Computed values

According to PBE+U, ZnMnPO$_5$ (No. 15) has a largest atomic spin magnetic moment of 3.890 μB. According to AM05, a sheet of RuMnCl6 (remark: doubtful) has a largest atomic spin magnetic moment of 3.822 μB. According to PBE, VNbO$_4$ (No. 44) has a largest atomic spin magnetic moment of 1.604 μB. At the r2SCAN level, MnS (R-3m) (+1.6% uniaxial strain along [0001]) shows a largest atomic spin magnetic moment of 4.350 μB, an E$_{strain}$ of 1.573 meV per atom and a uniaxial stress σ (positive in tension) of 1.841 GPa. Experiment gives unstrained MnS (α, Fm-3m) an ordered moment of 5 μB (for Mn, low temperature, neutron diffraction). According to r2SCAN, Sr$_3$Fe$_2$MoO$_9$ (No. 12) has a largest atomic spin magnetic moment of 4.060 μB. According to PBEsol, Mg$_3$MnO$_4$ (No. 12) (+0.75% uniaxial strain along [001]) has a largest atomic spin magnetic moment of 4.044 μB, an E$_{strain}$ of 0.441 meV per atom and a uniaxial stress σ (positive in tension) of 1.924 GPa. According to SCAN, Cs$_6$CoZnCl$_{10}$ (No. 121) has a largest atomic spin magnetic moment of 2.470 μB. At the r2SCAN level, spinel zinc thiochromite (-1.5% uniaxial strain along [001]) shows a largest atomic spin magnetic moment of 2.759 μB. According to PBE, Li$_8$VO$_6$ (No. 148) (on the lattice of Li8HfO6) has a largest atomic spin magnetic moment of 0.982 μB. At the AM05 level, yttrium chromite (YCrO$_3$) (No. 62) (spins ferromagnetic) shows a largest atomic spin magnetic moment of 2.665 μB. Experiment gives YCrO3 (orthorhombic perovskite, Pnma) an ordered moment of 3 μB (for Cr, neutron diffraction). According to HSE06, CrGe$_2$Se$_3$ (No. 71) has a largest atomic spin magnetic moment of 3.828 μB. At the LDA level, VSnS$_4$ (No. 156) (-2.25% biaxial strain in the (0001) plane, other dimensions held) shows a largest atomic spin magnetic moment of 1.052 μB. According to LDA, nickel bromide (NiBr$_2$) (No. 166) (+2.4% biaxial strain in the (0001) plane) has a largest atomic spin magnetic moment of 1.342 μB. As measured, unstrained NiBr2 (R-3m) has an ordered moment of 2 μB (for Ni). At the PBE+U level, Fe$_3$NiP$_4$O$_{16}$ (No. 6) shows a largest atomic spin magnetic moment of 4.340 μB. At the PBE level, NaCrP$_2$S$_7$ (No. 5) shows a largest atomic spin magnetic moment of 2.799 μB. According to PBE+U, HgCoAlO4 (Imma) has a largest atomic spin magnetic moment of 0.000 μB.